DFT results

formula	space group	system	measured	functional	remark	result
alpha-tin(II) sulfide	Pnma	-	hole mass 0.95 m_e (orthorhombic, density-of-states)	r2SCAN meta-GGA	-	hole mass (harmonic mean over directions) 0.563 m_e
Co2 Cu3 Pt2	C2/m	+0.75% biaxial strain in the (001) plane	-	HSE06 hybrid DFT	-	net magnetic moment 0.7 μB per atom
Ni6ZnPb	P-6m2	-	-	r2SCAN meta-GGA	-	volume 12 Å³ per atom
As3 H4 Mn1 N1 S6	R3	+0.75% biaxial strain in the (0001) plane	unstrained As3 H4 Mn1 N1 S6 (R3): a = 9.187, c = 10.854 Å (93 K, diffraction)	HSE06 hybrid DFT	-	lattice constant a 9.351 Å; lattice constant c 11.30 Å; density 2.852 g/cm³; mean distance to the nearest neighbour 1.845 Å; shortest distance from As to its first shell of neighbours 2.178 Å; longest distance from As to its first shell of neighbours 2.321 Å
Fe1 Pd1 Sb1	P4/nmm	-	-	HSE06 hybrid DFT	-	net magnetic moment 1.1 μB per atom
Cd2 S1 Sn2 Te3	P4mm	on the lattice of Pb2Sn2STe3	-	DFT (PBEsol)	doubtful	extinction coefficient at 589 nm 3.232
Au3GaTe4	I-42m	-	-	DFT (PBEsol)	without LO-TO splitting	highest zone-center phonon frequency 192 cm⁻¹
F6 Ni1 Sb1	R-3	at 3 GPa	-	DFT (PBEsol)	-	volume 13 Å³ per atom
Cu1 O2 Tl1	P6_3/mmc	-	-	DFT (PBEsol)	-	density 8.169 g/cm³; mean distance to the nearest neighbour 1.923 Å; lattice constant a 3.476 Å; lattice constant c 11.65 Å; mean distance from the Tl site to its 6 nearest neighbours 2.296 Å
Hf3 Sn1	Pm-3n	-	-	PET-OMat-S (machine-learned potential)	-	shear modulus (Hill average) 33.04 GPa; Young's modulus (Hill average) 89.71 GPa; elastic constant C11 176.7 GPa; elastic constant C12 69.31 GPa; elastic constant C44 23.61 GPa; Poisson's ratio (Hill average) 0.358
BYNO	Fm-3m	+0.5% uniaxial strain along [111]	unstrained Ba2YNbO6 (Fm-3m): highest zone-centre phonon 806 cm⁻¹ (powder, Raman)	DFT (PBEsol)	without LO-TO splitting	highest zone-center phonon frequency 803 cm⁻¹
BaSbO3	C2/m	+0.75% uniaxial strain along [001]	-	HSE06 hybrid DFT	doubtful	hole mass (harmonic mean over directions) 0.597 m_e
La4 O8 Pt1	Cmmm	at 3 GPa	-	HSE06 hybrid DFT	-	calculated smallest direct gap 3.525 eV
Cs2SnF4I2	I4/mmm	-	-	PET-MAD-S 1.6+D3(BJ) (machine-learned potential)	-	formation energy -2.4 eV per atom
Au1 Fe2 N1 W1	P4/mmm	-	-	LAK	not the ground state	formation energy 0.1 eV per atom
mercury dichloride	Fm-3m	-	HgCl2 (Pnma): volume 27.37 Å³/atom (diffraction)	HSE06+D3	-	volume 24 Å³ per atom
Pb4 Pd3	R-3m	on the lattice of Pd3Sn4	-	r2SCAN meta-GGA	-	mean distance to the nearest neighbour 2.715 Å; mean distance from the Pb site to its first shell of neighbours 2.857 Å
Al3 Fe12 Ga1	Imm2	spins ferromagnetic	-	HLE17	-	net magnetic moment 1.8 μB per atom
TiGe	P63/mmc	-	-	DFT (PBEsol)	without LO-TO splitting	highest zone-center phonon frequency 332 cm⁻¹
Be1 N2 Pb1	I-42d	-	-	DFT (PBEsol)	-	formation energy 0.0 eV per atom
CsNa2PO4	I-42m	-	-	r2SCAN meta-GGA	-	formation energy -2.3 eV per atom
B2 In1 O6 Tl1	R-3	-2% biaxial strain in the (11-20) plane	-	r2SCAN meta-GGA	-	volume 11 Å³ per atom
hcp Ru	P63/mmc	-	volume 13.55 Å³/atom (diffraction)	GFN1-xTB (tight binding)	-	volume 14 Å³ per atom
thortveitite-type lutetium pyrosilicate	-	at 3 GPa	Lu2Si2O7 (C2/m) at ambient pressure: optical gap 7.15 eV (10 K, exciton peak in synchrotron VUV luminescence excitation)	WC	-	calculated smallest direct gap 4.717 eV